rev-vdW-DF2 gives SnZn3S4 [Pm] an average volume per atom of 24.1 Å³/atom.

PET-OMat-S (machine-learned potential) predicts that rock-salt LaAs (under an applied pressure of 4 GPa) has an average volume per atom of 28.1 Å³/atom. Experimentally, LaAs (Fm-3m) at ambient pressure has a volume of 28.72 Å³/atom (diffraction).

r²SCAN predicts that Pa3Sb4 [I-43d] has an average volume per atom of 27.3 Å³/atom.

non-SCC DFTB (tight binding) predicts that α-cristobalite SiO2 [P41212] has an average volume per atom of 13.5 Å³/atom. Experiment gives it a volume of 14.36 Å³/atom (301 K, diffraction).

r2SCAN+rVV10 gives WMoSe2Te2 [P3m1] (+2.25% biaxial strain in the (0001) plane) an average volume per atom of 23.8 Å³/atom.

WC predicts that antifluorite Mg$_{2}$Sn [Fm$\bar{3}$m, cubic] has an average volume per atom of 25.8 Å³/atom. When Mg2Sn (Fm-3m) is measured, the volume is 25.80 Å³/atom (diffraction).

PBEsol gives tetragonal Pb$_{2}$HfTiO$_{6}$ [I4mm, tetragonal] an average volume per atom of 13.1 Å³/atom.

PBEsol predicts that orthorhombic GdYGe$_{2}$ [Amm2, orthorhombic] ((100) biaxial strain, ε = +0.5%) has an average volume per atom of 22.5 Å³/atom.

SCAN gives CaF2-type CoSi$_{2}$ an average volume per atom of 12.4 Å³/atom. Measurements on it find a volume of 12.87 Å³/atom (diffraction).

MACE-MPA-0 (machine-learned potential) gives Hf2Ta3Nb2C7 [I4mm] an average volume per atom of 11.6 Å³/atom.

PBE gives polarite (BiPd) ((001) biaxial strain, ε = -0.5%) an average volume per atom of 21.9 Å³/atom. When unstrained BiPd (Cmc21) is measured, the volume is 20.90 Å³/atom (diffraction).

PBEsol gives Sn2Ge5C [P3m1] an average volume per atom of 22.8 Å³/atom.